* Mg3 Ni1 Sb1 (R3m): r²SCAN+rVV10 enthalpy of formation -0.24 eV/atom
* HfTiCr3As5 (R3m): r2SCAN bulk modulus K 110 GPa
* O7 Sb1 Ta2 (C2/c): r²SCAN+rVV10 crystallographic density Dx 8.07 g/cm3, energy relative to competing phases 50 meV per atom, crystal binding energy relative to isolated atoms 6.55 eV/atom
* Ba21 Bi8 Br18 (Fm-3m): r2SCAN magnetization M 0.00 μB per atom
* Bi2 Co1 O4 (Fddd): HSE06 computed energy gap 1.84 eV
* SrCrCoPdP3 (P2/c): r2SCAN enthalpy of formation -0.72 eV/atom
* O6 Ti1 Y3 (P2_1/c): r²SCAN+U (remark: the magnetic order is undecided) maximum on-site magnetic moment 0.69 μ_B, net magnetization 0.09 T, energetic preference for ferromagnetism over the lowest-lying alternative ordering 0.0 meV per magnetic atom
* fluorite-type PbO2, (331) surface: r²SCAN+rVV10 γ_surf 0.93 J/m2
* F7 La1 Zr1 (C2/m): r²SCAN+rVV10 crystallographic density Dx 4.79 g/cm3, crystal binding energy relative to isolated atoms 5.94 eV/atom
* C4 Co4 Cu1 (P-3m1): r2SCAN cell volume per atom 9.4 Å^3/atom
* SrCuAsF7 (P-1): r2SCAN (remark: the magnetic order is undecided) maximum on-site magnetic moment 0.79 μ_B, net magnetization 0.08 T, energetic preference for ferromagnetism over the lowest-lying alternative ordering 0.0 meV per magnetic atom
* Bi1 In1 O3 (Pnma), (100) surface: r2SCAN ionisation energy 5.94 eV
* Hf1 Se4 Zr2 (Pnnm), compare: mixture: RPBE RPBE equilibrium volume 23.17 Å^3/atom, energy of formation E_f at the RPBE level -1.216 eV/atom
* Co3 Fe1 Rh4 Si4 (Pm): PBEsol crystallographic density Dx 8.92 g/cm3, energy relative to competing phases 33 meV per atom, N(EF) 0.85 per eV per atom
* S5 Sc2 Zr3 (P-6m2), (10-10) surface: r²SCAN+rVV10 γ_surf 1.53 J/m2
* Al1 Mn4 Ti4 (R-3), double counting: fixed, bands: r2scan, kelvin: 600: r²SCAN+DMFT at 600 K with a fixed double counting, paramagnetic energy gap from paramagnetic DMFT 0.0 eV, largest long-lived local moment of the paramagnet along a single axis from dynamical mean-field theory 0.99 μ_B, largest DMFT instantaneous on-site magnetic moment (z component) 2.12 μ_B
* Al3 In1 N4 (Cm), (11-1) surface: r2SCAN γ_surf 1.94 J/m2
* Cu1 H6 Ra1 Rh1 (Pbcm): r2SCAN cell volume per atom 11.5 Å^3/atom
* Al1 Fe4 Ge1 O8 (P2_1): r2SCAN maximum on-site magnetic moment 3.61 μ_B, energetic preference for ferromagnetism over the lowest-lying alternative ordering 18 meV per magnetic atom
* La2WO5(O2) (Pbca): r²SCAN+rVV10 crystallographic density Dx 7.29 g/cm3, energy relative to competing phases 27 meV per atom, crystal binding energy relative to isolated atoms 6.65 eV/atom
* N5 P3 (P2_1/c): r2SCAN cell volume per atom 10.6 Å^3/atom [experiment: N5 P3 (Imm2): volume 9.25 Å³/atom (diffraction)]
* scottyite (BaCu2Si2O7): a test of r²SCAN's magnetic order (no splitting calculated) HSE06-calculated average altermagnetic (AM) splitting of opposite-spin bands 0.000 eV
* As1 Cd3 Cr8 In1 S15 (Pm): r2SCAN crystallographic density Dx 4.30 g/cm3, energy relative to competing phases 21 meV per atom, crystal binding energy relative to isolated atoms 3.84 eV/atom
* B2 Co2 La1 (I4/mmm), double counting: fixed, bands: r2scan, kelvin: 600: r²SCAN+DMFT at 600 K with a fixed double counting, paramagnetic energy gap from paramagnetic DMFT 0.0 eV, DMFT mass enhancement 1.13, DMFT Sommerfeld coefficient Cel/T per formula unit 5.2 mJ/(mol K²), largest long-lived local moment of the paramagnet along a single axis from dynamical mean-field theory 0.05 μ_B, largest DMFT instantaneous on-site magnetic moment (z component) 1.39 μ_B [experiment: B2 Co2 La1 (I4/mmm): band gap 0 eV (metallic, no gap)]
* Al1 F7 Mn1 (C2): r²SCAN+U (remark: the magnetic order is undecided) maximum on-site magnetic moment 2.37 μ_B, net magnetization 0.36 T, energetic preference for ferromagnetism over the lowest-lying alternative ordering 0.0 meV per magnetic atom
* Ca1 O2 Pd1 (C2/m): r2SCAN cell volume per atom 13.1 Å^3/atom
* Al5 As8 In3 (C2): HSE06 magnetization M 0.00 μB per atom
* La4Mn3ZnSi4B12 (C222): r2SCAN enthalpy of formation -0.59 eV/atom
* Bi1 Ge1 O5 Sn1 (C2/c): r²SCAN+rVV10 enthalpy of formation -1.67 eV/atom
* In2 Li1 N5 Si2 (P2_1): r2SCAN magnetization M 0.00 μB per atom
* Ca2CuO3 (Immm): DFT (HSE06) bandgap of the HSE06 calculation used as input to G0W0 3.36 eV
* In1 Mg1 N3 Si1 (C222_1): r2SCAN crystallographic density Dx 4.80 g/cm3, energy relative to competing phases 98 meV per atom, crystal binding energy relative to isolated atoms 4.70 eV/atom